Simulation summary

* ScNbSi (P4/nmm): TASK average DOS within approximately ±0.2 eV of the Fermi level 0.876 states/eV per atom
* Hf₂Zr₂CoRuSi₄ (Cm): mBEEF (remark: doubtful: it includes the strain energy of another functional's geometry) enthalpy of mixing ΔH_mix from the C2/m end members HfZrCoSi₂ and HfZrRuSi₂ 9.958 meV/atom
* skutterudite RhAs₃, substitutional Co impurity at the Rh site, 1/8 substitution: rVV10 energy of substitution 0.63 eV
* CsSnFBr2 (P-1), neutral Br vacancy (site 1 of 2), 30-atom cell, from the pure elements: DFT (LDA) (remark: doubtful: it includes the strain energy of another functional's geometry) defect formation energy 3.50 eV
* As3Se2 (R-3m): r2SCAN+D3(BJ) average DOS within approximately ±0.4 eV of the Fermi level 0.402 states/eV per atom
* (100) ordered In₀.₆Ga₀.₄As₀.₂Sb₀.₈ surface (Imm2), 8.9-Å-thick slab: HISS calculated band gap 1.26 eV
* RbAlS₂ (C2), substitutional Zn impurity at the Al site (site 1 of 2), 25% Zn-doped: DFT-r2SCAN total spin moment ms of the cell 1 μ_B, largest on-site spin moment 0.123 μ_B
* Sn₂Si₆C₅Ge₃ (Pm), neutral Si vacancy (site 3 of 6), 32 atoms per supercell: DFT-r2SCAN mean outward relaxation of the nearest neighbours around the defect 0.047 Å, largest displacement of a host atom 1.853 Å
* (110) YTaN₂O surface (Pnma), 9.2-Å-thick slab: TM calculated band gap 1.97 eV; vs experiment: bulk YTaN2O (alloy, Pnma): band gap 2.1 eV (diffuse reflectance)
* AgAuSnS₂Te (Cc): DFT-r2SCAN (remark: doubtful: it includes the strain energy of another functional's geometry) enthalpy of mixing ΔH_mix from the Cmc21 end members Ag₂SnS₂Te and Au₂SnS₂Te 4.035 meV/atom
* (101̄0) MgNi₃ surface (P6₃/mmc), 8.9-Å-thick slab: v2-sregTM average DOS within approximately ±0.2 eV of the Fermi level 0.797 states/eV per atom, spin polarization around the Fermi energy -56.16 %, largest on-site spin moment 0.561 μ_B
* Sc4CS3 (I4/mmm), (100) surface, 5.0 Å film: DFT-HSE06 workfunction 2.81 eV